DFT results

When TaMo2ReS8 [Pmm2] is calculated with PET-OMAD-S+D3(BJ) (machine-learned potential), the bulk modulus K is 77 GPa.
We ran PET-OMAD-S (machine-learned potential) on Ti2NbTa2C5 [Imm2] and found that its bulk modulus K is 269 GPa.
When Li2BiNbO6 [R3] is calculated with SevenNet-0 (machine-learned potential), the bulk modulus K is 82 GPa.
We ran GFN1-xTB (tight binding) on In5GaN6 [P31m, #157] and found that its bulk modulus K is 80 GPa.
We ran PET-OMat-S (machine-learned potential) on L12 AgPt3 [Pm-3m, #221] and found that its bulk modulus K is 191 GPa.
When Fe4Co3Pd [P4/mmm, #123] is calculated with EAM (force field), the bulk modulus K is 186 GPa.
We ran r2SCAN+rVV10 on B2 TiRu [Pm-3m] and found that its bulk modulus K is 239 GPa.
Measurements on HgF2 (Fm-3m) find a bulk modulus of 94.4 GPa (powder, high-pressure X-ray diffraction). We ran DFT (PBEsol) on HgF2 (mercury difluoride) [Fm-3m, #225] and found that its bulk modulus K is 100 GPa.
As measured, TiO2 (rutile, P42/mnm) has a bulk modulus of 206 GPa. When brookite titanium(IV) oxide is calculated with rigid-ion Morse (force field), the bulk modulus K is 209 GPa.
When ordered InP0.25As0.5Sb0.25 [P3m1, #156] is calculated with MACE-MPA-0+D3(BJ) (machine-learned potential), the bulk modulus K is 56 GPa.
When TaVN2 [Imm2, #44] is calculated with PET-OMAD-S (machine-learned potential), the bulk modulus K is 314 GPa.
We ran PET-OMat-S (machine-learned potential) on Ga2AlPAs2 [Imm2, #44] and found that its bulk modulus K is 67 GPa.
We ran MACE-MPA-0 (machine-learned potential) on ordered PbS0.5Se0.5 [C2/m, #12] and found that its bulk modulus K is 46 GPa.
We ran PET-OMAD-S (machine-learned potential) on ordered Sn0.4Ge0.3Si0.3 [Imm2, #44] and found that its bulk modulus K is 57 GPa.
We ran DFT (PBE) on ScSn2NbO6 [Amm2, #38] and found that its bulk modulus K is 81 GPa.
When SiSSe [P3m1] is calculated with PET-MAD-S 1.6+D3(BJ) (machine-learned potential), the bulk modulus K is 51 GPa.